Calculated properties

[HSE12s] Ca2Rh3As (R-3m), biaxial ε_∥ = +1%, (0001) plane: theoretical bandgap = 0.00 eV
[r2SCAN+rVV10] germanium telluride (I4/m): min. optical phonon freq. at Γ (imag. as negative) = 29.66 cm-1
[r2SCAN+D3(BJ)] ordered Mg0.5Hg0.25Zn0.25Te0.75Se0.25 (Pm): harmonic mean of the directional hole effective masses = 0.582 mₑ
[HISS] GePb3C3Sn (Amm2): DOS within ~0.2 eV of E_F = 0.052 states/eV per atom, modulus of rigidity (Hill average) = 53.26 GPa, modulus of elasticity (Hill average) = 134.1 GPa, VRH Poisson's ratio = 0.259, polycrystalline longitudinal sound velocity = 4.321 km s⁻¹, shear sound speed (polycrystalline) = 2.465 km s⁻¹
[DFT-PBEsol] KBiSn2O6 (P4mm) (remark: doubtful): harmonic mean of the directional hole effective masses = 1.855 mₑ
[Stillinger-Weber (force field)] wurtzite cadmium selenide (P63mc), biaxial ε_∥ = +2%, (10-10) plane: volume = 28.4 Å3/atom; vs experiment: unstrained CdSe (P63mc): volume 28.05 Å³/atom (diffraction)
[DFT-HSE06] Ga2O3 (R-3): theoretical bandgap = 4.54 eV; vs experiment: Ga2O3 (monoclinic, C2/m): band gap 4.9 eV
[Stillinger-Weber (force field)] Hg3ZnSeS2Te (Cm): bulk elastic modulus = 62 GPa